DFT results

Task: estimate the optB88-vdW result for SnIr (space group R$\bar{3}$m, #166).
Answer: bulk elastic modulus 156 GPa

Q: What does SevenNet-0 (machine-learned potential) give for ZnIn4P4Te (space group R3m)?
A: The minimum optical phonon frequency ω$_{min}$ at the Γ point (imaginary modes negative) is 33.65 1/cm.

Task: estimate the OFR2 result for LaCu3P2 (space group P-3m1) (remark: doubtful: it includes the strain energy of another functional's geometry).
Answer: ΔE$_{f}$ -0.63 eV atom⁻¹

Task: estimate the HSE result for NaCl-type zinc sulfide.
Answer: ΔE$_{f}$ -0.62 eV atom⁻¹
Experiment gives ZnS (zinc blende, F-43m) a formation enthalpy of -203 kJ/mol (298 K).

Task: estimate the WC result for AlMoTi$_{2}$ (space group P4/mmm, #123) (remark: without LO-TO splitting).
Answer: ω$_{max}$(Γ) 316 1/cm

Q: What does TASK give for 3R-niobium disulfide (+3% [11$\bar{2}$0] uniaxial strain)?
A: The computed bandgap is 0.00 eV.
In the lab, unstrained NbS2 (P63/mmc) shows a band gap of 0 eV (a metal, no gap).

Q: What does r²SCAN+SOC give for ZrTaTi6 (space group Amm2)?
A: The V/N is 18.1 A^3/atom.

Q: What does GGA-PBEsol give for RuCo$_{2}$Si$_{2}$ (space group R3m, #160) (with the lattice vectors of Co$_{2}$NiSi$_{2}$) (remark: doubtful: the average over energy may be far from the value at the Fermi level itself, and can even change the other way)?
A: The N(E) within ~0.2 eV of E$_{F}$ is 0.704 states/eV per atom.

Q: What does MACE-MPA-0 (machine-learned potential) give for Co$_{2}$TaB (space group P2$_{1}$/c, #14)?
A: The V/N is 10.8 A^3/atom.

Q: What does HSE give for HfFeNaTe$_{4}$ (space group Cm, #8) (remark: doubtful: it includes the strain energy of another functional's geometry)?
A: The ΔE$_{f}$ is -0.61 eV atom⁻¹.

Q: What does PET-OMat-S (machine-learned potential) give for AgNdLa$_{2}$ (space group I4/mmm, #139)?
A: The minimum optical phonon frequency ω$_{min}$ at the Γ point (imaginary modes negative) is 47.13 1/cm.

Q: What does SevenNet-0 (machine-learned potential) give for Mo$_{4}$NiNb (space group Cmmm, #65)?
A: The V/N is 15.6 A^3/atom.

Task: estimate the r²SCAN+D3(BJ) result for C$_{4}$H$_{3}$N$_{3}$ (space group Pc, #7).
Answer: V/N 10.4 A^3/atom
Experimentally, C4H3N3 (Pc) has a volume of 10.74 Å³/atom (158 K, diffraction).

Q: What does r²SCAN give for potassium manganese chloride (KMnCl$_{3}$) (space group Pm$\bar{3}$m, #221) ((111) biaxial strain, ε$_{∥}$ = -3%, ε$_{⊥}$ = 0)?
A: The largest on-site spin moment is 4.420 μ_B and the mean biaxial stress (tension positive) is -2.965 GPa.
Measurements on unstrained KMnCl3 (β, Pnma) find an ordered moment of 3.78 μB (for Mn, spiral magnetic structure).

Task: estimate the r²SCAN result for Pd2PtC2 (space group C2) (-4.5% biaxial strain in the (010) plane).
Answer: N(E) within ~0.2 eV of E$_{F}$ 0.379 states/eV per atom, strain energy 31.85 meV per atom and mean biaxial stress (tension positive) -9.793 GPa

Task: estimate the mBEEF result for TiCoNi2 (space group P4/mmm) (+2% biaxial strain in the (001) plane).
Answer: V/N 11.5 A^3/atom

Q: What does r²SCAN give for Heusler MnCo2Si (space group Fm-3m) (+2.4% biaxial strain in the (001) plane, other dimensions held)?
A: The computed bandgap is 0.00 eV.
In the lab, unstrained MnCo2Si (full-Heusler, Fm-3m) shows a band gap of 0 eV (metallic, no gap).

Task: estimate the GGA-PBEsol result for In$_{2}$AuCuPd$_{6}$ (space group P$\bar{1}$, #2) ((001) in-plane biaxial strain of +1.6%).
Answer: V/N 15.7 A^3/atom

Task: estimate the PBEsol+DMFT result for Ga$_{3}$ZnFe$_{4}$ (space group R$\bar{3}$m, #166).
Answer: maximum dynamically screened moment of a d shell in the paramagnetic state 1.412 μ_B, largest instantaneous d-shell moment m$_{inst}$ 2.123 μ_B and QP mass enhancement 2.805

Task: estimate the rSCAN result for PtS (space group P42/mmc) (-1.5% biaxial strain in the (001) plane).
Answer: V/N 18.3 A^3/atom
Measurements on unstrained PtS (P42/mmc) find a volume of 18.36 Å³/atom (diffraction).

Task: estimate the MACE-MPA-0 (machine-learned potential) result for Fe5Pt2PdNi2 (space group P4/mmm) (remark: without LO-TO splitting).
Answer: ω$_{max}$(Γ) 240 1/cm

Q: What does GGA-PBEsol give for tetragonal strontium stannate (remark: doubtful)?
A: The hole conductivity effective mass (directional harmonic mean) is 1.912 mₑ.

Task: estimate the r²SCAN+D3(BJ) result for InGeS$_{3}$ (space group C2/m, #12) (at 0.5 gigapascals).
Answer: electron band mass 0.31 mₑ

Q: What does GW (G0W0 from PBEsol) give for HfPt2Al (space group Fm-3m)?
A: The computed bandgap is 0.00 eV.